{"formula": "Co2CuAl", "sg": "P4/mmm", "xc": "LDA+SOC", "density of states within about 0.2 eV of the Fermi energy [states/eV per atom]": 1.220, "largest single-site spin moment (m_max) [μ_B]": 0.861, "max. abs. orbital moment on a single atom [μ_B]": 0.056}
{"formula": "Ba₂NiP₂", "sg": "I4/mmm", "xc": "DFT (r2SCAN)", "remark": "doubtful: the average over energy may be far from the value at the Fermi level itself, and can even change the other way", "density of states within about 0.2 eV of the Fermi energy [states/eV per atom]": 0.245}
{"formula": "CaAuBi", "sg": "P63/mmc", "case": "at 4 GPa", "xc": "r2SCAN+D3(BJ)-ATM", "atomic volume [Å^3/atom]": 24.8, "measured": "CaAuBi (F-43m) at ambient pressure: volume = 26.80 Å³/atom (diffraction)"}
{"formula": "Ti₈AgAuAl₆", "sg": "I4/mmm", "xc": "DFT (PBEsol)", "calculated Eg [eV]": 0.00}
{"formula": "1T-PdSe₂", "sg": "P-3m1", "case": "uniaxially strained by +1.2% along [0001]", "xc": "hybrid DFT (HSE06)", "density of states within about 0.2 eV of the Fermi energy [states/eV per atom]": 0.292, "average Fermi velocity [10⁵ m/s]": 4.765}
{"formula": "Sr3LiPd3", "sg": "Cmcm", "case": "+1.8% shear strain between [010] and [100]", "xc": "hybrid DFT (HSE06)", "calculated Eg [eV]": 0.00}
{"formula": "TaSi₂", "sg": "C2/m", "case": "uniaxially strained by -1% along [001]", "xc": "DFT (r2SCAN)", "atomic volume [Å^3/atom]": 16.2, "measured": "unstrained TaSi2 (P6422): volume = 14.47 Å³/atom (diffraction)"}
{"formula": "Ba2HfSe4", "sg": "P21/m", "case": "+2.25% shear strain between [100] and [010]", "xc": "hybrid DFT (HSE06)", "calculated direct band gap [eV]": 3.002, "ΔE vs. the undeformed cell [meV per atom]": 0.039, "shear stress [GPa]": 0.022}
{"formula": "BaSbO₃", "sg": "C2/m", "case": "uniaxial ε_[001] = +2.25%, ε⊥ = 0", "xc": "DFT (r2SCAN)", "remark": "doubtful", "hole conductivity effective mass (directional harmonic mean) [m0]": 0.628}
{"formula": "Ga₄Al₃N₄As₃", "sg": "R3m", "xc": "PET-OMAD-S (machine-learned potential)", "remark": "without LO-TO splitting", "highest-frequency Γ mode without LO–TO splitting [1/cm]": 687}
{"formula": "C₂H₆O₆", "sg": "P2₁/c", "xc": "rVV10", "remark": "doubtful", "electron effective mass m* [m0]": 3.85}
{"formula": "GaAl₄N₅", "sg": "I4/m", "xc": "mBJ", "remark": "doubtful", "electron effective mass m* [m0]": 0.46}